HgInPSe (R3m); B3LYP; calculated energy gap: 0.66 eV
Ta-Nb-Mn compound TaNbMn (Imma); r2SCAN+rVV10; E_form: 0.05 eV atom⁻¹
Eu-Mg-In compound EuMg6In2 (P4/mmm); r2SCAN (remark: doubtful); density of states N(E) averaged over approximately E_F ± 0.2 eV: 0.513 states/eV per atom; spin polarisation of the electronic states near the Fermi level: 29.11 %
Ir-Li-Al compound Ir5LiAl4 (P4/mmm); PET-MAD-S 1.6 (machine-learned potential); Hill shear modulus: 119.6 GPa; Young's modulus E in the Hill approximation: 298.5 GPa; C11: 350.8 GPa; C12: 121.4 GPa; C13: 115.8 GPa; C33: 368.2 GPa
KB3S5 (P1); r2SCAN+SOC; E_form: -0.77 eV atom⁻¹
Al2Se5 (aluminum selenide) (C2/m), ε_[010] = -1%, uniaxial; SevenNet-0+D3(BJ) (machine-learned potential); energy relative to the unstrained structure: 0.554 meV per atom; uniaxial stress (tension positive): -0.716 GPa
WZ InAs, -3% equibiaxial strain in (0001); PET-OMAD-S (machine-learned potential); average lattice thermal conductivity at 300 K: 16.50 W m⁻¹ K⁻¹; 300 K lattice thermal conductivity (LTC) transverse to the c axis: 15.28 W m⁻¹ K⁻¹; c-axis component of the lattice thermal conductivity tensor at 300 K: 18.95 W m⁻¹ K⁻¹; average lattice thermal conductivity of the isotopically pure crystal at 300 K: 16.52 W m⁻¹ K⁻¹; vs measured: InAs (P63mc): thermal conductivity = 14 W/(m K) (nanostructure, 70 nm, along c, 295 K, 3-omega on suspended single nanowires)
SrCaSn (F-43m); HSE06; Poisson's ratio (Hill): 0.226; longitudinal sound speed in the polycrystalline material: 3.981 km/s; transverse sound velocity v_t of the polycrystalline aggregate: 2.369 km/s; Debye temperature from elastic constants: 229.2 K
CsKF2 (R-3m); CAM-B3LYP; calculated smallest valence-to-conduction band gap at the same k-point: 10.82 eV
Ca-Mg-Bi compound CaMg2Bi2 (P-3m1), P = 2 GPa; r2SCAN-L; volume: 28.4 Å³ per atom; vs measured: CaMg2Bi2 (P-3m1) at ambient pressure: volume = 29.76 Å³/atom (diffraction)
ZrTeS4 (P2/m); DD-RSH-CAM; calculated smallest valence-to-conduction band gap at the same k-point: 1.648 eV
MgHfSb (P4/nmm); r2SCAN; a-axis length: 4.293 angstrom; length of lattice vector c: 7.393 angstrom; density: 7.913 g/cm³; average nearest-neighbor distance: 2.935 angstrom
Si5CGe4 (I-4m2); PBEsol; bulk modulus: 94 GPa
tetragonal PbTiO3, ε_[100] = -1.2%, uniaxial; PBEsol; calculated energy gap: 1.70 eV
HfTaB4 (hafnium tantalum boride) (P6/mmm); AM05; density of states N(E) averaged over approximately E_F ± 0.2 eV: 0.207 states/eV per atom
MoAu2 (C2/c); PBEsol (remark: without LO-TO splitting); highest Γ-point phonon frequency: 188 cm⁻¹
K2LaTlI6 (potassium lanthanum thallium iodide) (R3); PET-OMAD-S (machine-learned potential); bulk modulus: 12 GPa
InAl2N3 (indium aluminum nitride) (I-4m2), (001) biaxial strain, ε_∥ = +1%, ε_⊥ = 0; PBEsol (remark: without LO-TO splitting); highest Γ-point phonon frequency: 696 cm⁻¹
GaIn4As3P2 (R3m), at 3 GPa; SG4; lowest Γ-point phonon frequency excluding acoustic modes (imaginary reported as negative): 29.10 cm⁻¹
Cd3Hg2Se5 (R3m), +0.5% biaxial strain in the (10-10) plane; PBEsol+D3(BJ); volume: 28.4 Å³ per atom
Mo-Pt-Rh compound Mo2PtRh (Pmm2); HSE06 (remark: doubtful: it includes the strain energy of another functional's geometry); E_form: -0.31 eV atom⁻¹
Sr2AuP (strontium gold phosphide) (Fm-3m); HSE06; calculated smallest valence-to-conduction band gap at the same k-point: 1.313 eV
NbTa2Mo5 (I4/mmm); PET-OMAD-S (machine-learned potential); volume: 16.1 Å³ per atom
Ca4Mg4SeSTe6 (Pm); r2SCAN; E_form: -1.49 eV atom⁻¹